compound & symmetry & theory & result & measured \\
\hline
Bi$_{2}$SnS$_{4}$ & R-3m, #166 & r2SCAN, of the electrons alone & birefringence 0.890; n 3.777 & - \\
BiGeSbO$_{6}$ & P312, #149 & r2SCAN meta-GGA & density 7.23 g/cm^3; energy relative to competing phases 4 meV per atom; crystal binding energy relative to isolated atoms 4.47 eV atom⁻¹ & - \\
BaAsO$_{2}$I & Ama2, #40 & r2SCAN+rVV10 & net spin moment 0.00 Bohr magnetons per atom & - \\
alpha-HfNBr & - & r2SCAN+D4 & net spin moment 0.00 Bohr magnetons per atom & - \\
BiSb$_{2}$Te & P-3m1, #164 & r2SCAN meta-GGA & calculated band-gap energy 0.00 eV & - \\
SrTa$_{2}$O$_{6}$ & P-31m, #162 & r2SCAN+rVV10 & calculated band-gap energy 4.92 eV & SrTa2O6 (Pnma): band gap 4.4 eV (powder, diffuse-reflection absorption spectroscopy) \\
Y$_{3}$ScZn$_{4}$ & Im-3m, #229 & linear response in PBEsol & electron-phonon coupling strength 0.70 & - \\
Y$_{3}$AlC & Pm-3m, #221 & r2SCAN meta-GGA & formation energy per atom -0.53 eV atom⁻¹ & - \\
Ag$_{2}$GaBSe$_{4}$ & Pc, #7 & r2SCAN+rVV10 & static ε$_{r}$ 10.3 & - \\
TcRh & R-3m & DFT (PBEsol) & room-temperature resistivity 11.5 uOhm cm & - \\
NaGeTaO$_{5}$ & C2/c, #15 & r2SCAN meta-GGA & electronic part of the relative permittivity (ε$_{el}$) 3.71 & - \\
RbB2F7 & C2 & HSE06 hybrid DFT & calculated minimum direct energy gap 10.74 eV & - \\